DFT results

SnPtS4, 2D slab by rSCAN -> calculated smallest direct gap 2.020 eV
trigonal TiMo3CN3 [P3m1] by vdW-DF-cx -> density of states within about 0.2 eV of the Fermi level 0.310 states/eV per atom
hexagonal close-packed rhenium by DFT-PBEsol -> bulk modulus 393 GPa [experimental value: bulk modulus 363 GPa]
hexagonal lanthanum(III) oxide [P-3m1], +2% biaxial strain in the (0001) plane by PET-OMat-S (machine-learned potential) -> volume 16.8 Å³/atom [experimental value: unstrained La2O3 (Ia-3): volume 18.62 Å³/atom (diffraction)]
PtPdSe2S2, 2D slab, +1% uniaxial strain along a shortest lattice vector by DFT-PBE -> lattice constant a 5.671 Å, lattice constant b 5.738 Å, mean distance to the nearest neighbour 2.306 Å, height between the outermost atoms 1.372 Å, shortest distance from Pt to its first shell of neighbours 2.322 Å, longest distance from Pt to its first shell of neighbours 2.458 Å
Zn3STe2 [P3m1] by Stillinger-Weber (force field) -> elastic constant C44 25.58 GPa, Poisson's ratio (Hill average) 0.329, longitudinal speed of sound in a polycrystal 4.890 km/s, transverse speed of sound in a polycrystal 2.468 km/s, elastic Debye temperature 279.9 K
monoclinic MgCd2ZnTe4 [Cm], +1.5% shear strain between [100] and [010] by GLLB-SC -> hole mass (harmonic mean over directions) 0.287 m_e
orthorhombic Ta2NbP3 [Pmc2_1] by DFT-PBEsol -> density of states within about 0.4 eV of the Fermi level 0.468 states/eV per atom
beta-GaAlO3 [C2/m] by DFT-PBE -> shortest distance from Al to its first shell of neighbours 1.776 Å, longest distance from Al to its first shell of neighbours 1.814 Å
orthorhombic Li2NiGaF7 [Ima2] by PBE+U -> largest spin moment on one atom 1.840 μB
α-gallium(III) nitride by PBE+D3(BJ) -> calculated smallest direct gap 1.853 eV [experimental value: band gap 3.39 eV (2H, direct)]
hexagonal Al2NBr [P-6m2] by r2SCAN+rVV10 -> volume 19.8 Å³/atom
rhombohedral AgNbS3 [R3c] by DFT-PBEsol -> calculated band gap 0.23 eV
vacancy-ordered double perovskite cesium hexachlorotungstate(IV) by DFT-r2SCAN -> volume 30.3 Å³/atom [experimental value: volume 29.87 Å³/atom (293 K, diffraction)]
tetragonal Hf2Au [I4/mmm], +1.5% biaxial strain in the (001) plane by WC -> density of states within about 0.2 eV of the Fermi level 0.399 states/eV per atom, mean Fermi velocity 4.460 10⁵ m/s, energy relative to the unstrained cell 4.276 meV/atom, mean in-plane stress, positive in tension 2.185 GPa
HfTi3O8 [Cm], -1.2% biaxial strain in the (010) plane by DFT-PBE -> calculated smallest direct gap 3.056 eV